DFT results

CsMg4B3N6 (space group P21/c) by DFT-r2SCAN => shear modulus 19 GPa, Young's modulus 51 GPa
Gd(CN2)F (space group Pnma, #62) by DFT-r2SCAN => bulk modulus 58 GPa
InAl2Sb3 (space group Cmc21, #36) by DFT-r2SCAN => volume 31.2 Å³ per atom
AlB31N32 (space group P-43m, #215) by DFT-HSE06 => volume 5.9 Å³ per atom
Sc3SbS3 (space group I4132) by DFT-r2SCAN => shear modulus 40 GPa, Young's modulus 99 GPa
BaSiTeSe2 (space group Pnma) by DFT-r2SCAN => net magnetic moment 0.00 μB per atom
(0001) Sc2Mg7 surface (space group R3m, #160) by DFT-r2SCAN => surface energy 0.86 J/m²
Li2InRhF8 (space group P21212) by DFT-r2SCAN => formation energy -2.60 eV per atom
SrAu2 (space group P6/mmm, #191) by r²SCAN+rVV10 => volume 24.8 Å³ per atom [experiment: SrAu2 (Imma): volume = 24.15 Å³/atom (diffraction)]
Li7AlNb2O10 (space group P-1), (1-11) surface by DFT-r2SCAN => surface energy 0.93 J/m²
LiAlC (space group P63mc, #186) by TASK => calculated band gap 2.64 eV
(212) TiNi2Pt surface (space group P4/mmm, #123), without spin polarization by DFT-r2SCAN => work function 4.49 eV
LaYSe2F2 (space group R-3m, #166) by r²SCAN+rVV10 => net magnetic moment 0.00 μB per atom
Ge4Se3S (space group Pm, #6) by DFT-HSE06 => calculated least direct gap 1.48 eV, calculated band gap with spin-orbit coupling 1.46 eV [experiment: GeS0.25Se0.75 (alloy, Pnma): band gap = 1.27 eV (nanostructure, diffuse reflectance)]
(10-11) Hf4Ni3Pd9 surface (space group P-6m2, #187), without spin polarization by DFT-r2SCAN => surface energy 2.06 J/m²
Hf2Ta2Ni4ZnSn3 (space group P-42m, #111) by DFT-r2SCAN => formation energy -0.39 eV per atom